DFT results

* cubic HfV₂O₇ (Pa-3): r2SCAN+U crystallographic density Dx 3.73 g/cm3, formation energy with respect to competing phases -39 meV/atom
* (111)-oriented tetragonal FeRh₃Al₄ surface (P4/mmm): r2SCAN work function Φ 4.68 eV
* orthorhombic HfMnP (Pnma), double counting: fixed, bands: pbesol, kelvin: 300: PBEsol+DMFT at 300 K with a fixed double counting smaller of the magnetic-ion shares of the valence and conduction band edge states in DMFT, taken as 0 when no gap exists or a wide band sets it 0.00 %
* tetragonal CoMn₂O₄ (I4₁/amd): HSE06, on the structure from r2SCAN+U electronic dielectric constant 4.88
* orthorhombic Li₂B₂S₅ (Cmcm): diffusion Monte Carlo on cohesion (with LDA's fixed nodes, against r2SCAN+rVV10) change in cohesive energy on going from DFT to diffusion QMC -0.09 eV atom⁻¹
* orthorhombic CaY₂BeO₅ (Pna2₁): r2SCAN formation enthalpy -3.50 eV atom⁻¹
* tetragonal Ti₆Ga₂N (P4/mmm): r2SCAN magnetic moment 0.00 μ_B/atom
* Ti3CS (P63mc): r2SCAN bulk modulus 156 GPa
* Sr2CuNiN2 (Pmmm): PBEsol+DMFT at 600 K, paramagnetic m*/m_DFT from DMFT 1.27, electronic specific heat coefficient γ per formula unit from dynamical mean-field theory 9.1 mJ/(mol K²), instantaneous local moment (DFT+DMFT) 0.973 μ_B, local magnetic moment at long times in dynamical mean-field theory 0.18 μ_B, paramagnetic DMFT band gap 0.0 eV
* orthorhombic Zr₂TiN₃ (Immm): r2SCAN atomic volume 11.3 Å³ per atom
* orthorhombic GdY₃V₄O₁₆ (C222): r2SCAN+U atomic volume 13.4 Å³ per atom
* TeF6 (R-3): r2SCAN+rVV10 bulk modulus 14 GPa
* YMoO3 (Pnma): r2SCAN+U, quasi-harmonic to first order mean linear thermal expansivity α (r2SCAN+U, T = 300 K) 7.0 ppm/°C, r2SCAN+U mean CLTE, 300 K to 1000 K 8.1 ppm/°C, mean Grüneisen coefficient at room temperature using Hubbard-corrected r2SCAN 1.40, (∂p/∂T)_V (300 K, r2SCAN+U) 3.71 MPa/K
* tetragonal Ca₈As₅Br (I-4): r2SCAN magnetic moment 0.00 μ_B/atom
* rhombohedral Ca₃N₂ (R-3c): r2SCAN+rVV10 bulk modulus 79 GPa
* orthorhombic ZnAs: r2SCAN (remark: the crystal is unstable) reaction energy ΔE_rxn for loss of As(s) 0.09 eV per As atom
* rhombohedral SrLa₄H₁₀ (R-3m): r2SCAN magnetic moment 0.00 μ_B/atom
* monoclinic CaNbO₄ (P2₁/c): HSEsol computed minimum direct band gap 3.83 eV, crystallographic density Dx 4.47 g/cm3
* rhombohedral BiAlO₃ (R3c): r2SCANh magnetic moment 0.00 μ_B/atom
* monoclinic Na₂C₂O₄ (P2₁/c): r2SCAN+rVV10 formation enthalpy -1.68 eV atom⁻¹ [lab value: formation enthalpy = -1323 kJ/mol (powder, 298.15 K, solution calorimetry)]
* tetragonal Ti₄NiBi₂ (I4/mcm): r2SCAN highest magnetic moment on any atom 0.50 μ_B, saturation magnetization 0.00 T, Fermi-level spin polarization magnitude 0.00 %, energy of the lowest non-ferromagnetic order relative to the ferromagnetic state -13 meV per magnetic atom
* (010)-oriented orthorhombic Ba₂ZnP₂ surface (Ibam): r2SCAN+rVV10 γ_surf 0.48 J/m^2
* orthorhombic RaSbO₂Cl (Cmcm), pH: 7: a Pourbaix diagram (r2SCAN+rVV10, with tabulated energies of ions and oxides) Pourbaix decomposition energy at pH 7 and 1.23 V 0.47 eV atom⁻¹, proportion of atoms other than O and H forming aqueous or gaseous species at 1.23 V and pH 7 100 %, volume of O-bearing solid corrosion products normalized to the volume of material consumed (pH 7, 1.23 V) 0.0
* MnFeP2 (P21/m): r2SCAN crystallographic density Dx 6.06 g/cm3, formation energy with respect to competing phases 18 meV/atom, atomization energy per atom 4.15 eV atom⁻¹, Fermi-level density of states 0.30 per eV per atom
* tetragonal Ag₃SiTe₄ (I-42m): r2SCAN+rVV10 atomic volume 29.9 Å³ per atom
* Zn8Te7S (F-43m): r2SCAN+rVV10 formation enthalpy -0.56 eV atom⁻¹
* orthorhombic BiTaO₄ (Pnna): the RPA on formation and cohesion (on r2SCAN's orbitals) atomisation energy per atom within the random phase approximation (RPA) 5.79 eV atom⁻¹, ΔEf^RPA -2.39 eV atom⁻¹
* tetragonal NaAg₄F₅ (I4/m), gap: HSE06, wavelength: 589, thickness: 500: r2SCAN+rVV10 with independent particles and HSE06's gap, where absorption reaches 1 per μm (remark: by direct transitions alone, 0.15 eV above the indirect gap) E(α = 1 μm⁻¹) 1.90 eV
* orthorhombic KCu₂S₃ (Cmcm): r2SCAN bulk modulus 33 GPa
* Al2SnO5 (Cmcm): DD-RSH-CAM with spin-orbit coupling computed band gap 6.91 eV
* MnPt (P4/mmm), transition: Néel: r2SCAN fit to orders Néel temperature in the mean-field approximation from a fit to the energies of magnetic configurations 1076 K, Weiss constant from a fit to ordered spin states -711 K, width of the magnon spectrum from mapping the energies of magnetic orders onto a spin model 228 meV, magnon velocity vm by energy-mapping analysis 30.6 km s⁻¹
* chalcopyrite ZnSnP₂: HSE06 computed minimum direct band gap 1.68 eV, computed band gap with SOC 1.65 eV [lab value: band gap = 1.45 eV (chalcopyrite, 300 K, direct, undoped), band gap = 1.66 eV]